Calculated properties

Within r²SCAN+rVV10, Ga2KTe3Tl in P2/m, no. 10 is found to have a theoretical band-gap energy of 1.18 eV. PtInGa in F-43m was studied in DFT-r2SCAN, where its theoretical band-gap energy equals 0.00 eV. Within DFT-HSE06, BaThO3 in Pnma is found to have a theoretical band-gap energy of 5.55 eV. Within DD-RSH-CAM with spin-orbit coupling, GaAlSb2 in I-42d is found to have a theoretical band-gap energy of 1.25 eV. K2S4U in I4/mmm, no. 139 was studied in DFT-HSE06, where its theoretical band-gap energy equals 1.32 eV. Within DFT-r2SCAN, Be3As2 (beryllium arsenide) in P42/nmc, no. 137 is found to have a theoretical band-gap energy of 1.00 eV. Cd7MgTe16 in P-1, no. 2 was studied in DFT-r2SCAN, where its theoretical band-gap energy equals 0.79 eV. Within DFT-r2SCAN, NbO3Sr in Imma, no. 74 is found to have a theoretical band-gap energy of 0.00 eV. BiCsTe4Y4 in R3m, no. 160 was studied in DFT-r2SCAN, where its theoretical band-gap energy equals 0.00 eV. Au7Cs3In10 in P-3m1, no. 164 was studied in DFT-r2SCAN, where its theoretical band-gap energy equals 0.00 eV. GaBCH3F3 in P-3m1, no. 164 was studied in DFT-HSE06, where its theoretical band-gap energy equals 5.99 eV. Within r²SCAN+rVV10, CdI in R-3m, no. 166 is found to have a theoretical band-gap energy of 2.18 eV. Within DFT-r2SCAN, KDP-type ammonium dihydrogen arsenate is found to have a theoretical band-gap energy of 5.08 eV. Within r²SCANh, AgBa2BiO12Ti4 in Amm2, no. 38 is found to have a theoretical band-gap energy of 3.47 eV. Within DFT-HSE06, BeNaSb in P63/mmc, no. 194 is found to have a theoretical band-gap energy of 1.50 eV. BiCs3SrTe3Zr in P21, no. 4 was studied in DFT-HSE06, where its theoretical band-gap energy equals 1.96 eV. As8Be2Ga3InSn2 in P-4, no. 81 was studied in DFT-HSE06, where its theoretical band-gap energy equals 1.19 eV. La3Ti2Ge4N11 in P4 was studied in TASK, where its theoretical band-gap energy equals 3.18 eV. GaMg2N4Sb in Pmn21, no. 31 was studied in DFT-HSE06, where its theoretical band-gap energy equals 2.64 eV. Bi2CdSe4 in Fd-3m, no. 227 was studied in DFT-r2SCAN, where its theoretical band-gap energy equals 0.69 eV. 9R-silicon was studied in DFT-HSE06, where its theoretical band-gap energy equals 1.05 eV. In experiments on Si (diamond structure, Fd-3m), the band gap is 1.11 eV. AlAs4CuSi2 in I-42m, no. 121 was studied in DD-r²SCANH with spin-orbit coupling, where its theoretical band-gap energy equals 0.57 eV. LiAlSe2 (lithium aluminum selenide) in P-4m2, no. 115 was studied in G0W0 with spin-orbit coupling, where its theoretical band-gap energy equals 4.15 eV. In experiments on LiAlSe2 (Pna21), the band gap is 3.6 eV (powder, optical band gap). AsFeSe in P21/c, no. 14 was studied in DFT-r2SCAN, where its theoretical band-gap energy equals 0.56 eV. In the lab, it shows a band gap of 0.6 eV (arsenopyrite type, ceramic, thermal gap, from resistivity at 600-900 K, resistivity vs temperature). CrRu in Pmma was studied in DFT-r2SCAN, where its theoretical band-gap energy equals 0.00 eV. B8Ca3MgO16 in P21, no. 4 was studied in GW (G0W0 from r²SCAN), where its theoretical band-gap energy equals 9.17 eV. AsIn3Se3 in Cm, no. 8 was studied in an optimally tuned hybrid with spin-orbit coupling, where its theoretical band-gap energy equals 1.25 eV. Mg4N12P6Te in P1, no. 1 was studied in DFT-r2SCAN, where its theoretical band-gap energy equals 4.25 eV. Within DFT-HSE06, MgO (magnesium oxide) in F-43m, no. 216 is found to have a theoretical band-gap energy of 5.27 eV. Experimentally, MgO (rock-salt, Fm-3m) has a band gap of 7.8 eV (approximate). (NO)F·3HF in Cc, no. 9 was studied in DFT-HSE06, where its theoretical band-gap energy equals 5.69 eV. Cl4Cs6F30OReTa5 in P1, no. 1 was studied in r²SCAN+rVV10, where its theoretical band-gap energy equals 1.66 eV. Within HSEsol, Li3TaZn2As4 in I-42m is found to have a theoretical band-gap energy of 0.75 eV.